DFT results

VCuAl, (001) film, about 8 Å thick, with Mn for the outermost Cu | optB86b-vdW | net magnetization 1.3 Bohr magnetons per atom
AlCoVTi (No. 216), (110) face, film thickness 6.3 Å | PBEsol | net magnetization 0.6 Bohr magnetons per atom
Pd2Ni3 (Pm) | r2SCAN | net magnetization 0.6 Bohr magnetons per atom
Ni2Pt, (001) slab, ca. 11 Å thick | PBEsol | net magnetization 0.6 Bohr magnetons per atom
CoCaO2 (No. 65) | HSE06 | net magnetization 0.8 Bohr magnetons per atom
Ru3CoGeSi3 (No. 146) | PBEsol | net magnetization 0.1 Bohr magnetons per atom
Sc4NbCo5 (P4/mmm), (101) surface, 12.1 Å film | r2SCAN+rVV10 | net magnetization 0.4 Bohr magnetons per atom
LaCo2As2 (I4/mmm) | optB86b-vdW | net magnetization 0.3 Bohr magnetons per atom; vs experiment: saturation moment per atom 0.2 μB (single crystal, 2 K, magnetization against field)
inverse Heusler AlCoMn2 (No. 216) | r2SCAN | net magnetization 2.0 Bohr magnetons per atom; vs experiment: net moment 0.482 μB/atom (on a polycrystal)
MnTiBa2Se6, (10-10) slab, approx. thickness 12 Å, Te instead of the outermost Se | PBEsol | net magnetization 0.3 Bohr magnetons per atom
Cu4MnS5 (No. 82), (100) face, film thickness 4.0 Å | PBEsol | net magnetization 0.2 Bohr magnetons per atom
Mn3Sc2Ge (No. 194), (10-10) face, film thickness 12.7 Å | HSE06 | net magnetization 1.6 Bohr magnetons per atom
CuV4Te8 (No. 216) | r2SCAN | net magnetization 0.5 Bohr magnetons per atom
MnK2Cl4Br2 (No. 139) | vdW-DF2 | net magnetization 0.3 Bohr magnetons per atom
trirutile V2WO6 | PBEsol | net magnetization 0.4 Bohr magnetons per atom
D019 Co3W | PBEsol | net magnetization 0.2 Bohr magnetons per atom
NiCuO2 (No. 12) | LDA | net magnetization 0.2 Bohr magnetons per atom
Pt3Ru, (110) slab, t_film ≈ 10 Å, surface ∥ parent {100}_cubic, outermost Pt → Au | r2SCAN | net magnetization 0.4 Bohr magnetons per atom
MnCaCl4 (No. 10), two-dimensional crystal, 1L | HSE06 | net magnetization 0.8 Bohr magnetons per atom
NiCo3 (No. 221), (111) face, film thickness 4.0 Å | HSE06 (remark: doubtful: the cells may be in different spin or electronic states, so their differences needn't come from the stated change) | net magnetization 1.7 Bohr magnetons per atom
ZnNi4, (110) slab, ~12 Å slab cut parallel to the {210} planes of the cubic parent structure | PBEsol | net magnetization 0.3 Bohr magnetons per atom
AlCo4W (No. 164), (10-10) face, film thickness 8.0 Å | r2SCAN+rVV10 | net magnetization 1.1 Bohr magnetons per atom
Mn4GeS8, (001) film, about 14 Å thick (on the ordered crystal's own axes), with Se for the outermost S | r2SCAN | net magnetization 0.4 Bohr magnetons per atom
V5Te4 (I4/m) | PBEsol | net magnetization 0.0 Bohr magnetons per atom